At the HSE06@PBE level, a two-dimensional (2D) nanosheet of ordered Zn0.5Hg0.5Br2 (+1.2% in-plane biaxial strain) shows a computed smallest direct gap of 3.251 eV.

At the PBE level, TaO4 in P4/mcc (remark: doubtful: it includes the strain energy of another functional's geometry) shows a formation energy of -1.11 eV per atom.

According to PBEsol, Rb2TaNbO6 in Pmm2 (remark: doubtful) has a hole mass (harmonic mean over directions) of 1.624 m_e.

At the PBE level, Ta2WN3 in P-6 shows a density of states within about 0.2 eV of the Fermi level of 0.395 states/eV per atom.

At the PBE+D3(BJ) level, AgAlOSe in Pmm2 (under 2 GPa) shows a longest distance from Ag to its first shell of neighbours of 2.901 Å and a change in volume of -13.58 %.

At the AM05 level, AlAgCu2 in P2/m shows a density of states within about 0.2 eV of the Fermi level of 0.305 states/eV per atom and a mean Fermi velocity of 9.145 10⁵ m/s.

According to LDA, gray As in R-3m (+1.2% uniaxial strain along [1-100]) has a volume of 20.6 Å³ per atom. Measurements on unstrained As (R-3m) find a volume of 21.52 Å³/atom (299 K, diffraction).

At the PBEsol level, ZrGeO4 in I-4m2 (under 4 GPa) shows a computed smallest direct gap of 3.566 eV.

According to PET-OMAD-S+D3(BJ) (machine-learned potential), rhombohedral LaGaO3 in R-3c (biaxially strained by +2.4% in the (0001) plane, cell otherwise fixed) (remark: without LO-TO splitting) has a highest zone-center phonon of 615 cm⁻¹.

At the PBE level, Ag in I4/mmm shows a lattice constant a of 3.392 Å, a lattice constant c of 3.122 Å, a density of 9.973 g/cm³ and a mean distance to the nearest neighbour of 2.862 Å. As measured, Ag (phase not stated) has a density of 10.5 g/cm³ (293 K, cubic).

According to PBEsol, Hf2SSe3 in C2 has a density of 5.683 g/cm³, a mean distance to the nearest neighbour of 2.452 Å, a lattice constant a of 8.270 Å, a lattice constant b of 10.70 Å, a lattice constant c of 8.265 Å and a β of the conventional cell of 90.31 °.

According to GFN1-xTB (tight binding), ordered In0.5Ga0.5P in P3m1 ([1-100], [11-20] shear strain component = +1.8%) has an energy relative to the unstrained cell of 0.775 meV/atom and a shear stress of 0.596 GPa.